| Formula | Symmetry | System | Functional | Remark | Average volume per atom [A^3/atom] | measured |
|---|---|---|---|---|---|---|
| Ga4Al2As3Sb3 | P3m1 | - | PET-OMAD-S (machine-learned potential) | - | 25.7 | - |
| Nb₃PtS₆Se₂ | P3m1, no. 156 | - | rev-vdW-DF2 | - | 20.1 | - |
| RbAuF₆ | R3̄, no. 148 | biaxially strained by -0.5% in the (0001) plane | vdW-DF-C09 | - | 15.2 | - |
| MgCo₂Sn | P4/mmm, no. 123 | - | MACE-MPA-0 (machine-learned potential) | - | 14.2 | - |
| SiO₂ | Ama2, no. 40 | pressure: 16 GPa | HSE06 hybrid DFT | - | 11.2 | SiO2 (P3221) at ambient pressure: volume = 12.55 Å³/atom (diffraction) |
| La₄PtSe₃ | Cmmm, no. 65 | -1% [010] uniaxial strain | r2SCAN meta-GGA | - | 28.5 | - |
| FeIr₃ | I4/mmm, no. 139 | - | SevenNet-l3i5 (machine-learned potential) | - | 13.7 | - |
| Mo₃Cd | Pm3̄n, no. 223 | - | DFT (PBEsol) | - | 15.9 | - |
| ordered Hf₀.₂Zr₀.₆Ti₀.₂O₂ | R3m, no. 160 | - | DFT (PBEsol) | - | 10.4 | - |
| Ba₂Pd₃O₅ | Cmmm, no. 65 | pressure: 5 GPa | r2SCAN meta-GGA | - | 15.2 | - |
| Pt3Ni | P4/mmm | -0.8% uniaxial strain along [001] | EAM (force field) | - | 13.8 | - |
| CoCu₄Al₂ | I4mm, no. 107 | - | BEEF-vdW | - | 13.1 | - |
| Nb₂O₅ | Pmma, no. 51 | biaxially strained by +1% in the (001) plane | MACE-MPA-0 (machine-learned potential) | - | 13.3 | unstrained Nb2O5 (C2/c): volume = 11.91 Å³/atom (diffraction) |
| TaBi2 | Pnma | - | DFT (PBEsol) | - | 24.0 | - |
| Mn₃Se₄ | Fd3̄m, no. 227 | - | SevenNet-0 (machine-learned potential) | not the ground state | 22.1 | - |
| LaPdSb₂ | P4/nmm, no. 129 | - | SevenNet-l3i5 (machine-learned potential) | - | 26.0 | - |